Computed values

Calculations on TiSn2SiO8 (C2/m) with PBEsol yield a hole mass (harmonic mean over directions) of 1.622 m_e.
With PET-OMat-S+D3(BJ) (machine-learned potential), we obtain for a sheet of 1T-HfS2 (P-3m1) (1 layer) a formation energy of -1.61 eV/atom.
With PBEsol, we obtain for the (11-20) facet of GaAl2P3 (gallium aluminum phosphide) (P3m1) (3.9 Å film) a mean distance to the nearest neighbour of 2.288 Å, a distance between the film's outermost nuclei of 2.336 Å and a shortest distance between two atoms of 2.280 Å.
Calculations on intermetallic Ta2NbWCo12 (I4/mmm) with MACE-MPA-0 (machine-learned potential) yield a volume of 12.1 Å³/atom.
Calculations on orpiment (As2S3) (P21/c) with LDA (remark: doubtful: it includes the strain energy of another functional's geometry) yield a formation energy of -0.19 eV/atom. Measurements on As2S3 (P21/c) find a formation enthalpy of -91.61 kJ/mol (298 K, fluorine bomb calorimetry).
Calculations on In2AsSb(11-20) (P3m1) (9.1 Å film) with r2SCAN yield an ionization potential of 5.14 eV.
Calculations on SnSi5Ge10 (Imm2) with PBE yield a density of 4.375 g/cm³, a mean distance to the nearest neighbour of 2.445 Å, a lattice constant a of 8.084 Å, a lattice constant b of 8.090 Å, a lattice constant c of 11.44 Å and a mean distance from Sn to its 4 nearest neighbours of 2.571 Å.
Calculations on monoclinic HfO2(010) (P21/c) (10.4 Å film) with PBEsol yield a surface energy of 2.74 J/m2.
With MACE-MPA-0 (machine-learned potential), we obtain for SbPbAsO6 (P312) a shear modulus (Hill average) of 47.20 GPa, a Young's modulus (Hill average) of 122.2 GPa, an elastic constant C11 of 224.5 GPa, an elastic constant C12 of 99.41 GPa, an elastic constant C13 of 48.90 GPa and an elastic constant C33 of 117.2 GPa.
With PBE, we obtain for intermetallic HfZr (P-6m2) a density of states within about 0.4 eV of the Fermi level of 0.956 states/eV per atom.
Calculations on Si2GeSn (R3m) with PBE (remark: doubtful: the gap is so narrow that the bands may be crossed or inverted) yield a computed smallest direct gap of 0.093 eV.
With PBEsol, we obtain for Na2Ti2Sb2O (I4/mmm) a lattice constant a of 4.089 Å and a lattice constant c of 16.73 Å. When it is measured, a = 4.153, c = 16.56 Å (diffraction).